HgZn$_{4}$Te$_{5}$ (P2$_{1}$) by r2SCAN+rVV10 -> V/N 29.3 Å3/atom
AgCr(SeO$_{3}$)$_{2}$ (R-3) by r²SCAN -> V/N 12.9 Å3/atom
Sc$_{15}$Ti$_{16}$N$_{32}$ (P-4m2) by r²SCAN -> V/N 10.4 Å3/atom
KYMg4S6 (R-3m) by HSE06 -> V/N 23.9 Å3/atom
K2Pt2Ge (C2/c) by r²SCAN -> V/N 24.4 Å3/atom
SrCuPt2O6 (Cmmm) by r2SCAN+U -> V/N 12.1 Å3/atom
VWSe2S2 (P-6m2) by r2SCAN+rVV10 -> V/N 19.2 Å3/atom
silicon diselenide (I-42d) by r2SCAN+rVV10 -> V/N 25.6 Å3/atom; vs experiment: SiSe2 (Ibam): volume = 28.28 Å³/atom (diffraction)
Tl$_{2}$TiSi$_{3}$O$_{9}$ (P6$_{3}$/m) by r²SCAN -> V/N 13.6 Å3/atom
Sc5As4Se (I4/m) by r2SCAN+rVV10 -> V/N 20.3 Å3/atom
TiCuSn (P6$_{3}$mc) by r2SCAN+rVV10 -> V/N 16.6 Å3/atom
BC$_{2}$P (Pna2$_{1}$) by r²SCAN -> V/N 8.1 Å3/atom
Ru$_{3}$O$_{8}$ (Pmma) by r²SCAN -> V/N 11.9 Å3/atom
MgCdP4 (F222) by r2SCAN+rVV10 -> V/N 21.7 Å3/atom
aluminum monoselenide (R3m) by r2SCAN+rVV10 -> V/N 25.0 Å3/atom
Sn$_{2}$SbAs$_{3}$ (Imm2) by r2SCAN+rVV10 -> V/N 24.6 Å3/atom
Fe$_{2}$O(PO$_{4}$) (C2/c) by r2SCAN+U -> V/N 11.2 Å3/atom; vs experiment: volume = 11.10 Å³/atom (diffraction)
YAlF$_{6}$ (R-3) by r²SCAN -> V/N 14.6 Å3/atom
titanium triselenide (P2$_{1}$/m) by r2SCAN+rVV10 -> V/N 21.8 Å3/atom
Re$_{3}$H (Immm) by rev-vdW-DF2 -> V/N 11.6 Å3/atom
DyRe2 (P63/mmc) by r²SCAN -> V/N 18.5 Å3/atom
PbBiNiNbO6 (R3) by r2SCAN+U -> V/N 12.9 Å3/atom
CdTiO3 (Pnma) by HSE06 -> V/N 10.9 Å3/atom; vs experiment: CdTiO3 (Pna21): volume = 11.03 Å³/atom (diffraction)
Sr$_{2}$TmTaO$_{6}$ (P2$_{1}$/c) by r²SCAN -> V/N 13.8 Å3/atom; vs experiment: volume = 13.90 Å³/atom (diffraction)
NbSbO$_{5}$ (Cc) by HSE06 -> V/N 11.8 Å3/atom
Mn$_{3}$Ni$_{5}$Sn$_{4}$ (P-3m1) by r²SCAN -> V/N 14.9 Å3/atom
Sc$_{4}$Hf$_{2}$Tc$_{3}$Al$_{3}$ (P4/mmm) by r²SCAN -> V/N 18.2 Å3/atom
Na$_{2}$Si$_{2}$S$_{5}$ (Pbcn) by HSE06 -> V/N 26.8 Å3/atom; vs experiment: Na2Si2S5 (Cmcm): volume = 23.18 Å³/atom (diffraction)
LiYMgWN$_{4}$ (Pc) by PBEsol -> V/N 13.4 Å3/atom
β-vanadyl phosphate by HSE06 -> V/N 12.6 Å3/atom; vs experiment: volume = 11.87 Å³/atom (diffraction)
MgAuAlS$_{3}$ (R3m) by HSEsol -> V/N 20.9 Å3/atom
Sc$_{3}$B$_{4}$O (P6$_{3}$/mmc) by r²SCAN -> V/N 10.3 Å3/atom